Calculated properties

Sn3Ge2SiN8 in C2/m, monoclinic by PET-OMat-S (machine-learned potential) (remark: without LO-TO splitting) -> highest zone-center phonon 776 cm-1
Bi2Pd in I4/mmm, tetragonal, under uniaxial strain of -3.6% in the [110] direction by LDA (remark: without LO-TO splitting) -> highest zone-center phonon 113 cm-1
Cu3TaSe4 in P-43m, cubic by PET-OMAD-S (machine-learned potential) (remark: without LO-TO splitting) -> highest zone-center phonon 271 cm-1
WC-type TaN by vdW-DF (remark: without LO-TO splitting) -> highest zone-center phonon 521 cm-1
CdSnGe2O7 in C2, monoclinic by MACE-MPA-0 (machine-learned potential) (remark: without LO-TO splitting) -> highest zone-center phonon 832 cm-1
rock-salt BaO in Fm-3m, cubic by LDA (remark: without LO-TO splitting) -> highest zone-center phonon 125 cm-1 [measured: highest zone-centre phonon = 146 cm⁻¹ (infrared TO mode)]
Sc2LuAl3O9 in Cmmm, orthorhombic by MACE-MPA-0 (machine-learned potential) (remark: without LO-TO splitting) -> highest zone-center phonon 861 cm-1
In6PAs2Sb3 in Pm, monoclinic by PBEsol (remark: without LO-TO splitting) -> highest zone-center phonon 291 cm-1
TiGeO4 in F-43m by r2SCAN (remark: without LO-TO splitting) -> highest zone-center phonon 1042 cm-1
KLaZr2O6 in I-42m, tetragonal by PBEsol+D3(BJ) (remark: without LO-TO splitting) -> highest zone-center phonon 797 cm-1
w-BN in P6_3mc, hexagonal, biaxially strained by -1.2% in the (0001) plane by PBE (remark: without LO-TO splitting) -> highest zone-center phonon 1127 cm-1 [measured: unstrained BN (hexagonal, AA' stacking, P63/mmc): highest zone-centre phonon = 1366 cm⁻¹ (Raman spectroscopy)]
NbWMoNi in F-43m, cubic by MACE-MPA-0 (machine-learned potential) (remark: without LO-TO splitting) -> highest zone-center phonon 185 cm-1